- Al3NAsSb [P3m1]: DFT (PBEsol) average volume per atom 19.8 Å3/atom
- TiSi [Cmmm]: PW91 average volume per atom 14.8 Å3/atom
- Al [Fm-3m]: r2SCAN meta-GGA average volume per atom 15.9 Å3/atom [observed: volume = 16.41 Å³/atom (diffraction)]
- h-MgO, ε_[0001] = +0.75%, uniaxial: rigid-ion Morse (force field) average volume per atom 11.3 Å3/atom [observed: unstrained MgO (Fm-3m): volume = 9.34 Å³/atom (296 K, diffraction)]
- BaSnF4 [P4/nmm], -2.4% biaxial strain in the (001) plane: PET-OMat-S+D3(BJ) (machine-learned potential) average volume per atom 17.2 Å3/atom
- MnFeCr4O8 [Imm2]: PBE+U average volume per atom 11.2 Å3/atom
- AlGaNAs [Pmm2], biaxially strained by +2.25% in the (001) plane: DFT (PBE) average volume per atom 16.9 Å3/atom
- Ru6Ir [P-3m1], at 6 GPa: SevenNet-l3i5 (machine-learned potential) average volume per atom 13.8 Å3/atom